formula  symmetry  case  theory  remark  computed minimum direct energy gap [eV]  measured
zinc-blende aluminium nitride  -  +2% (111) biaxial strain, out-of-plane dimension fixed  GLLB-SC  -  5.654  AlN (F-43m): smallest direct gap = 5.93 eV (film, spectroscopic ellipsometry)
HgMgS₂  P3m1  +2% [0001] uniaxial strain  GW (G0W0@PBE)  -  1.371  -
wurtzite lithium bromide  P6₃mc  -  LDA  -  4.632  LiBr (Fm-3m): optical gap = 7.2 eV (lowest absorption peak)
BN  F-43m  +2% biaxial strain in the (001) plane  PBE+D4  -  8.396  BN (hexagonal (h-BN), P63/mmc): smallest direct gap = 6.45 eV (film, doped, 300 K, photocurrent excitation spectroscopy)
Ta3Nb3Br16  Cm  -  rev-vdW-DF2  doubtful: the gap is so narrow that the bands may be crossed or inverted  0.057  -
rutile-type zirconium oxide  -  -  PBEsol  -  3.531  ZrO2 (monoclinic, P21/c): smallest direct gap = 5.3 eV (electron energy loss spectroscopy)
CaSnZr2O6  P4/mmm  at 4 GPa  PBEsol  -  2.695  -
MgZnNI  R3m  at 16 gigapascals  PBE+D3(BJ)  doubtful: the gap is so narrow that the bands may be crossed or inverted  0.324  -
Al2PAs  R3m  -  HSE06@PBE  -  2.886  -
tetragonal perovskite potassium metaniobate  -  +2.25% (001) biaxial strain, out-of-plane dimension fixed  GW (G0W0@PBE)  -  3.333  -
SrSe  Fm-3m  on the lattice of CaSe  HSE06@PBE  -  3.406  unstrained SrSe (NaCl structure, Fm-3m): smallest direct gap = 4.47 eV (2 K, at X)
Mg₈S₄Se₃Te  P3m1  (0001)-plane biaxial strain: +0.75%  HSE06@PBE  -  2.056  -
ZrHfO4  P21/c  on the lattice of ZrTiO4  HSE06  -  5.906  -
rutile magnesium difluoride  -  +1.6% [110] uniaxial strain  vdW-DF-C09  -  6.793  unstrained MgF2 (P42/mnm): band gap = 12.4 eV (reflectance)
cubic lead zirconium oxide  Pm-3m  -  HSE06  -  3.500  -
cuprite (dicopper oxide)  -  (001)-plane biaxial strain: +0.8%  PBEsol  -  0.488  unstrained Cu2O (Pn-3m): band gap = 2.16 eV